DFT results

When Au2 In1 Sb1 (Pm) (uniaxial [010] strain of -1.5%) is calculated with PBEsol (remark: without LO-TO splitting), the maximum zone-center phonon frequency (no LO-TO splitting) is 142 cm⁻¹. When Gd3 In1 Na2 S6 (C2/m) is calculated with r2SCAN, the compression modulus is 45 GPa. We ran r2SCAN+D3(BJ) on As1 C2 Hf4 Te1 (P-6m2) and found that its cell volume per atom is 16.4 Å³/atom. When Al1 C2 Mo2 Nb1 (P6_3/mmc) is calculated with SevenNet-0 (machine-learned potential), the Voigt–Reuss–Hill shear modulus is 60.76 GPa, the Young's modulus (Voigt–Reuss–Hill average) is 164.5 GPa, the single-crystal elastic constant C11 is 274.3 GPa, the single-crystal elastic constant C12 is 139.4 GPa, the single-crystal elastic constant C13 is 153.2 GPa and the single-crystal elastic constant C33 is 246.6 GPa. When Cu2SiSe3 (Imm2) (at 0.5 GPa) is calculated with optB88-vdW, the cell volume per atom is 21.9 Å³/atom. When LaCo2Si2 (Fmmm) is calculated with PBEsol, the density of states within about 0.4 eV of the Fermi energy is 0.782 states/eV per atom and the highest Γ-point phonon frequency of the simulation cell is 387.4 cm⁻¹. We ran MACE-MPA-0 (machine-learned potential) on titanium dioxide-II (under biaxial strain of -1.5% in the (001) plane, other dimensions fixed) and found that its E(ε) − E(0) is 6.405 meV/atom and its average in-plane stress (tensile positive) is -6.742 GPa. When La1 S2 Sc1 (R-3m) (lattice fixed to that of LaYS2) is calculated with r2SCAN, the lowest optical-branch frequency at the BZ center (negative for an imaginary mode) is 63.07 cm⁻¹, the phonon-limited basal-plane resistivity at 300 K is 41.08 μΩ-cm, the c-axis electron-phonon resistivity at 300 K is 35.21 μΩ-cm, the λ is 0.632 and the average distance an electron travels between collisions at 300 K is 3.531 nm. We ran PBEsol on Au2 Ba2 Zn1 (Immm) and found that its aggregate compressional wave velocity V_P is 2.621 km s⁻¹, its transverse elastic wave velocity in the polycrystal is 1.299 km s⁻¹ and its Θ_D (elastic) is 142.5 K. When SrInGeH (P3m1) is calculated with r2SCAN (remark: doubtful: two programs disagree under PBEsol), the hole effective mass m_h* harmonically averaged over directions is 0.185 mₑ. We ran PBEsol+D3 on B2 C2 Ca1 (I4/mcm) and found that its cell volume per atom is 10.2 Å³/atom. We ran HSE06 on Cu2 Mg1 Se1 Si1 Te3 (Cm) (under biaxial strain of +1.5% in the (001) plane) and found that its unit-cell edge length a is 8.655 angstrom, its unit cell dimension b is 8.696 angstrom, its c lattice constant is 7.103 angstrom, its ρ is 4.970 g/cm3, its average nearest-neighbor distance ⟨d_NN⟩ is 2.477 angstrom and its d_min(Se–first shell) is 2.323 angstrom. When ordered Na1.75Li0.25O (Imm2) is calculated with MACE-MPA-0+D3(BJ) (machine-learned potential), the enthalpy of formation is -1.41 eV per atom. We ran PBEsol on Hg2 Mg1 S1 Te2 (Cm) (remark: without LO-TO splitting) and found that its maximum zone-center phonon frequency (no LO-TO splitting) is 338 cm⁻¹. We ran HSE06 on Cd3 Mg2 Sc2 Zn1 (P-4m2) and found that its density of states within about 0.2 eV of the Fermi energy is 0.324 states/eV per atom. When MnP-type WP (Pnma) (+2% biaxial strain in the (010) plane) is calculated with PET-OMat-S (machine-learned potential), the cell volume per atom is 14.9 Å³/atom. As measured, unstrained WP (Pnma) has a volume of 14.39 Å³/atom (diffraction).